Crystal  Space group  System  lab value  Functional  Remark  Result
AlAgF6  R-3  -  -  SevenNet-0 (machine-learned potential)  -  cell volume per atom 13.3 Å^3/atom
Ge2H12Ga2N2  P2_1/c  -  -  vdW-DF3-opt1  -  calculated Eg 3.60 eV
MoNi2  P6/mmm  -  -  MACE-MPA-0 (machine-learned potential)  -  ΔHf -0.05 eV atom⁻¹
Mg7SnO8  R-3m  -  -  MACE-MPA-0 (machine-learned potential)  -  bulk modulus K 141 GPa
YHfSb  P4/nmm  -  -  WC  -  ΔHf -0.79 eV atom⁻¹
Ta2TiO6  C2/m  ordered, space group C2/m, 67% unlike pairs  -  HSE06  -  largest local spin magnetic moment μ_spin 1.031 μ_B
SrIr4P3  P4/mmm  -  -  MS-PBEl  -  electronic density of states near the Fermi level (within about 0.2 eV) 0.355 states/eV per atom
CoAg6Al  P4/mmm  -  -  PBEsol+SOC  -  net magnetic moment μ 0.00 Bohr magnetons per atom
GaS  R-3m  under an applied pressure of 2 GPa  -  rev-vdW-DF2  -  orientationally averaged effective hole mass (harmonic average) 0.332 m₀
Zr6RuRh  I4/mmm  -  -  PET-MAD-S 1.6 (machine-learned potential)  -  stiffness matrix element C44 61.23 GPa; Poisson's ratio νH in the Hill approximation 0.308; longitudinal sound speed in the polycrystalline material 4.530 km s⁻¹; transverse sound velocity vt of the polycrystalline aggregate 2.385 km s⁻¹; Debye temperature from elastic constants 290.7 K
Sc2CoAl  P4/mmm  -  -  PBEsol  -  lowest optical phonon frequency at Γ (imaginary shown as negative) 152.9 cm⁻¹
CS2  P4_2/mnm  under an applied pressure of 1.5 GPa  CS2 (Cmce) at ambient pressure: highest zone-centre phonon 1530 cm⁻¹ (ATR infrared)  LDA  without LO-TO splitting  top zone-centre optical mode 1525 cm⁻¹
Pb3Cd2S5  I4/mmm  (100)-plane biaxial strain: -1.5%  -  HISS+SOC  -  calculated minimum direct band gap 0.807 eV; orientationally averaged effective hole mass (harmonic average) 0.212 m₀
LiY2RuO6  P2_1/c  constrained to the LiLa2RuO6 lattice  -  r2SCAN  -  mean distance to the closest neighbouring atom 2.058 Å; average of the 8 shortest interatomic distances from the Y site 2.489 Å
ZnWN2  P6_3mc  under an applied pressure of 5 GPa  -  HSE06  doubtful  calculated Eg 0.47 eV
SrCaPt6In4  P6/mmm  -  -  HISS  -  cell volume per atom 20.5 Å^3/atom